First-principles data

Compound  Space group  Case  Method  Remark  Result  expt.
C38H40Cl6N6O2S2  P-1  -  DFT-LDA  doubtful: the cell isn't fully relaxed  hole effective mass mh* harmonically averaged over directions 0.783 m_0  -
Fe3Co4Ga  P4/mmm  -  WC  doubtful: it includes the strain energy of another functional's geometry  formation energy from the elements -0.12 eV per atom  -
wurtzite InP  P63mc  -  vdW-DF3-opt2  -  calculated Eg^dir 0.495 eV  InP (P63mc): band gap = 1.42 eV (nanostructure, 300 K, photoluminescence)
MnHfF6  Fm-3m  ↑↑↓↓  DFT-LDA  -  magnetic moment 0.00 μB/atom  -
Zr2SbP  P63/mmc  -  LAK  -  density of states N(E) averaged over approximately EF ± 0.2 eV 0.241 states/eV per atom  -
BaZnSb2  P4/nmm  +0.8% biaxial strain in the (001) plane  HSE06 hybrid DFT  -  calculated band gap 0.00 eV  -
LaMn2Si2N  Cmmm  uniaxial strain ∥ [100]: +0.5%  DFT (PBEsol)  -  cell parameter a 5.611 Å; lattice parameter b 5.586 Å; length of lattice vector c 5.321 Å; mass density 6.352 g cm⁻³; mean nearest-neighbor separation 2.241 Å; min. N–1NN distance 1.979 Å  -
TaIrCo4  F-43m  -  optB88-vdW  -  magnetic moment 0.87 μB/atom  -
Co4Pt5Zn  P4/mmm  -  DFT-LDA  -  C13 197.0 GPa; C33 357.7 GPa; C44 132.5 GPa; maximum local spin moment 1.783 μ_B; orbital magnetic moment μL of the most magnetic species 0.085 μ_B; isotropic Poisson ratio (VRH) 0.303  -
TaTi5  P6/mmm  -  r2SCAN meta-GGA  -  cell parameter a 4.612 Å; length of lattice vector c 5.611 Å; mass density 6.752 g cm⁻³; mean nearest-neighbor separation 2.710 Å  -
NiPtAg4Cu10  Pm  -  rev-vdW-DF2  -  density of states N(E) averaged over approximately EF ± 0.4 eV 0.396 states/eV per atom  -
SnGe11  C222  -0.5% biaxial strain in the (010) plane  DFT (PBEsol)  -  density of states N(E) averaged over approximately EF ± 0.4 eV 0.050 states/eV per atom; strain energy 0.468 meV/atom; mean in-plane normal stress in the tension-positive convention -0.587 GPa  -